C4H16Cl4N2O2Pd (P21/c): theory against experiment

Volume: expt.: 10.51 Å³/atom (100 K, diffraction); 10.59 Å³/atom (173 K, diffraction) | calculated: r²SCAN+rVV10 10.2 Å³/atom